| crystal | symmetry | case | theory | theoretical direct band gap [eV] | experimental value |
|---|---|---|---|---|---|
| RbHgSbSe3 | P21/c, monoclinic | (001) surface plane, t_film = 8.4 Å | PBEsol+D3 | 1.867 | - |
| CsVCl6 | F-43m, cubic | (110) surface plane, t_film = 10.6 Å | GW (G₀W₀@r2SCAN) | 3.975 | - |
| LiCl | P63/mmc, hexagonal | (10-10) surface plane, t_film = 12.3 Å | DFT-PBEsol | 5.673 | bulk LiCl (Fm-3m): band gap 9.4 eV |
| Ag2GeS2Se | Cmc21, orthorhombic | (110) surface plane, t_film = 18.0 Å | DFT-HSE06 | 1.837 | - |